| Compound | Symmetry | System | Functional | Remark | Result | measured |
|---|---|---|---|---|---|---|
| cubic Lu₃GaO | Pm3̄m | - | PBEsol | - | Poisson's ratio (Hill average) 0.281; longitudinal speed of sound in a polycrystal 3.944 km/s; transverse speed of sound in a polycrystal 2.178 km/s; elastic Debye temperature 273.3 K | - |
| orthorhombic LaWO₄ | Cmmm | - | PET-OMAD-S (machine-learned potential) | doubtful: it relaxed to a cell whose proportions differ from the given one's by over 8% | lowest optical phonon at the zone centre (negative if imaginary) -29.53 cm⁻¹ | - |
| rhombohedral P | R3̄m | ε_[0001] = +1.2%, uniaxial | vdW-DF2 | - | volume 30 Å³/atom | unstrained P (Cmce): volume = 19.03 Å³/atom (293 K, diffraction) |
| MgCoIrSn | F-43m | on the lattice of MgRuIrSn | LDA | - | magnetic moment 0.1 μB/atom | - |
| trigonal MgCd₃Zn₂S₆ | P3m1 | - | PET-OMAD-S+D3(BJ) (machine-learned potential) | - | lowest optical phonon at the zone centre (negative if imaginary) 26.26 cm⁻¹ | - |
| tetragonal PtCu₂Al₃ | P4/mmm | - | PBEsol | - | density of states within about 0.2 eV of the Fermi level 0.247 states/eV per atom | - |
| tetragonal MgY₂Pd₃ | P4/mmm | - | PBEsol | - | elastic constant C44 39.06 GPa; Poisson's ratio (Hill average) 0.336; longitudinal speed of sound in a polycrystal 4.431 km/s; transverse speed of sound in a polycrystal 2.204 km/s; elastic Debye temperature 275.3 K | - |
| tetragonal Y₅CN₄ | I4/m | - | PBEsol | - | calculated band gap 0.0 eV | - |
| trigonal HgZn₅Se₂Te₄ | P3m1 | - | PET-MAD-S 1.6 (machine-learned potential) | - | elastic constant C44 19.58 GPa; Poisson's ratio (Hill average) 0.297; longitudinal speed of sound in a polycrystal 3.636 km/s; transverse speed of sound in a polycrystal 1.952 km/s; elastic Debye temperature 214.7 K | - |
| In3Al3P4As2 | P3m1 | - | SCAN | doubtful: it includes the strain energy of another functional's geometry | formation energy -0.5 eV/atom | - |
| tetragonal Ag₃In | I4/mmm | ε_[001] = +0.8%, uniaxial | BLYP | - | volume 21 Å³/atom | unstrained Ag3In (Pm-3m): volume = 17.79 Å³/atom (diffraction) |
| monoclinic Ti₄Mo₃ | Cm | - | PET-MAD-S 1.6 (machine-learned potential) | without LO-TO splitting | highest zone-center phonon 264 cm-1 | - |